Computed values

Calculations on PbAl3Te4 (space group R-3m, no. 166) with r2SCAN+rVV10 yield an average volume per atom of 33.0 Å³/atom.
With r2SCAN+rVV10 with independent particles and r2SCAN+rVV10's gap, we obtain for monoclinic diarsenic tritelluride a high-frequency dielectric constant ε∞ in the independent-particle approximation of 32.92 and a difference in optical absorption threshold between polarizations of 0.21 eV.
With a learned potential, on a structure that the potential relaxed and DFT didn't, we obtain for magnesium metaborate (MgB2O4) (space group P4/mbm, no. 127) a MLIP-relaxed volume (no DFT relaxation) of 11.56 Å³/atom, a MLIP formation energy (MLIP-relaxed structure, no DFT relaxation) of -2.727 eV atom⁻¹ and a ΔE_MLIP vs. competing phases (MLIP-relaxed, not DFT-relaxed) of 175 meV per atom.
Calculations on YGaC (space group Cmcm, no. 63) with r2SCAN+rVV10 yield a ρ of 5.95 g cm⁻³, a cohesive energy Ec of 5.50 eV atom⁻¹ and a density of states at the Fermi energy of 0.138 per eV per atom.
Calculations on Ca2BN2Cl (space group R-3m, no. 166) with DFT-r2SCAN (remark: without LO-TO splitting) yield a top zone-centre optical mode of 1784 cm-1.
Calculations on CdI2-type manganous iodide with r2SCAN+rVV10 yield an electron effective mass of 2.48 m_e.
Calculations on L12 hafnium trialuminide with DFT-r2SCAN yield an average volume per atom of 16.8 Å³/atom.
Calculations on RhPb2 (space group Fm-3m, no. 225) with PBEsol with the coupling to phonons yield an electronic specific heat coefficient γ of 5.36 mJ/(mol K²).
With DFT-r2SCAN, we obtain for BiI2Cl (space group Imm2, no. 44) a DOS effective mass md* for holes of 5.00 m_e, an energy separation between the highest and second-highest valence bands at the VBM k-point of 0.33 eV and a minimum energy spacing between the highest and second-highest valence bands near the band edge of 0.18 eV.
In experiments on CaTeO3 (P21/c), the volume is 16.89 Å³/atom (diffraction). Calculations on calcium tellurite (CaTeO3) (space group P2_1/c, no. 14) with r2SCAN+rVV10 yield an average volume per atom of 16.4 Å³/atom.
With r2SCAN+rVV10, we obtain for NaBBr4 (space group P2_1/m, no. 11) a net magnetic moment μ of 0.00 μ_B/atom.
With DFT-r2SCAN, we obtain for rubidium calcium tribromide (RbCaBr3) (space group Pnma, no. 62) (temperature: 300) a κL anisotropy (max/min) at room temperature from the r²SCAN phonon BTE of 1.14, a r2SCAN BTE coherent share of κ_lat at room temperature of 31 % and a r2SCAN BTE 4ph share of heat-carrying phonon scattering at room temperature of 22 %.
With DFT-r2SCAN, we obtain for Mg2RuH6 (space group P-3, no. 147) a ρ of 2.64 g cm⁻³, a decomposition energy ΔEd (compound minus competing phases) of 108 meV per atom and a cohesive energy Ec of 2.93 eV atom⁻¹.
Calculations on LuAl2B6 (space group P6/mmm) (wavelength: 633, thickness: 10) with DFT-PBEsol yield a chroma C* of 13, a solar absorptance of a flat surface of 47 %, a luminous transmittance in daylight (10 nm film) of 45 %, a photon-energy span of the hyperbolic band of 0.00 eV and a reflectance contrast between polarisations at 633 nm of 5 points.
With DFT-PBEsol, we obtain for KIr2P2 (space group I4/mmm) an enthalpy of formation of -0.64 eV atom⁻¹.
With DFT-r2SCAN, we obtain for Na3TlPt2Se4 (space group P2_1, no. 4) an average volume per atom of 23.8 Å³/atom.